{"compound": "In2AlAs3", "space_group": "P3m1", "method": "HSE06@PBE", "calculated band gap [eV]": 0.9}
{"compound": "In3Ga2P2As3", "space_group": "R3m", "method": "HSE", "calculated minimum direct energy gap [eV]": 0.664}
{"compound": "hexagonal lanthanum(III) oxide", "system": "-2% equibiaxial strain in (0001)", "observed": "La2O3 (C-form, Ia-3): optical gap 5.6 eV (film, onset of strong absorption, UV absorption edge)", "method": "WC", "calculated minimum direct energy gap [eV]": 3.831}
{"compound": "Pb3LaTa3O12", "space_group": "R3m", "system": "-1% [0001] uniaxial strain", "method": "GGA-PBEsol", "average transverse strain [%]": 0.267}
{"compound": "cubic calcium tin oxide", "method": "optB88-vdW", "calculated minimum direct energy gap [eV]": 1.875}
{"compound": "Ti3WSi8", "space_group": "Amm2", "system": "+1% [100] uniaxial strain", "method": "PET-OMAD-S (machine-learned potential)", "elastic strain energy [meV atom⁻¹]": 0.740, "uniaxial stress (tension positive) [GPa]": 1.692}
{"compound": "ordered In0.5Ga0.5N", "space_group": "P-4m2", "system": "+1% [110] uniaxial strain", "method": "GGA-PBE", "volume per atom [Å³ per atom]": 14}
{"compound": "NiSi2 (nickel disilicide)", "space_group": "Fm-3m", "observed": "volume 13.17 Å³/atom (diffraction)", "method": "GGA-PBE", "volume per atom [Å³ per atom]": 13}
{"compound": "MoWO5", "space_group": "I4mm", "system": "at 5 GPa", "method": "PET-OMAD-S (machine-learned potential)", "volume per atom [Å³ per atom]": 17}
{"compound": "Co2Ni2Cu", "space_group": "R-3m", "system": "+3% biaxial strain in the (0001) plane, other dimensions held", "method": "PET-OMat-S (machine-learned potential)", "elastic strain energy [meV atom⁻¹]": 26.05, "average in-plane stress (tensile positive) [GPa]": 11.68}
{"compound": "NbMo3C2N2", "space_group": "Pm", "system": "-0.8% equibiaxial strain in (010)", "method": "r²SCAN", "D(E) averaged from about 0.2 eV below to about 0.2 eV above E_F [states/eV per atom]": 0.258, "elastic strain energy [meV atom⁻¹]": 3.506, "average in-plane stress (tensile positive) [GPa]": -6.431}
{"compound": "Co2AgTi", "space_group": "P-6m2", "method": "SCAN", "D(E) averaged from about 0.2 eV below to about 0.2 eV above E_F [states/eV per atom]": 0.742, "Fermi-surface average of v_F [10⁵ m/s]": 3.135, "near-E_F spin polarization [%]": -20.91, "highest spin moment of any atom [μ_B]": 1.639}
{"compound": "TaW2N3", "space_group": "R32", "system": "+2% equibiaxial strain in (0001)", "method": "GGA-PBEsol", "volume per atom [Å³ per atom]": 11}
{"compound": "corundum-type gallia", "observed": "smallest direct gap 5.3 eV (α (corundum))", "method": "r²SCAN", "calculated minimum direct energy gap [eV]": 3.653}
{"compound": "Ge2As2Te5", "space_group": "P-3m1", "system": "-1.2% equibiaxial strain in (0001)", "method": "r2SCAN+rVV10", "electron band mass [m0]": 0.07}
{"compound": "Ta3Al5", "space_group": "Pmmm", "system": "ε_biax = +2% in the (001) plane, all other strains zero", "method": "GGA-PBEsol", "D(E) averaged from about 0.2 eV below to about 0.2 eV above E_F [states/eV per atom]": 0.550}
{"compound": "Ba2NbRuO6", "space_group": "Fm-3m", "method": "GGA-PBE", "D(E) averaged from about 0.2 eV below to about 0.2 eV above E_F [states/eV per atom]": 0.344, "near-E_F spin polarization [%]": -84.86, "highest spin moment of any atom [μ_B]": 0.761}
{"compound": "MoCo2", "space_group": "Fd-3m", "system": "+1.2% biaxial strain in the (001) plane", "method": "GGA-PBEsol", "remark": "doubtful", "elastic strain energy [meV atom⁻¹]": 4.659}
{"compound": "Pb2ZrTiO6 (PZT 50/50)", "space_group": "P4/mmm", "method": "GGA-PBE", "directionally averaged hole effective mass (harmonic mean) [m0]": 0.467}
{"compound": "ScNi6Al6", "space_group": "Immm", "method": "GGA-PBE", "enthalpy of formation [eV/atom]": -0.6}
{"compound": "Pb3SnO4", "space_group": "Pm", "method": "rev-vdW-DF2", "volume per atom [Å³ per atom]": 19}
{"compound": "K4ZnBiAs", "space_group": "R3m", "system": "-0.5% biaxial strain in the (10-10) plane", "method": "PET-OMAD-S (machine-learned potential)", "volume per atom [Å³ per atom]": 39}
{"compound": "ScTaB2", "space_group": "Pmn21", "system": "+1.5% [010] uniaxial strain", "method": "r²SCAN", "D(E) averaged from about 0.2 eV below to about 0.2 eV above E_F [states/eV per atom]": 0.482}
{"compound": "double perovskite Ba2CoMoO6", "system": "at 5 GPa", "method": "HSE03", "calculated band gap [eV]": 0.0}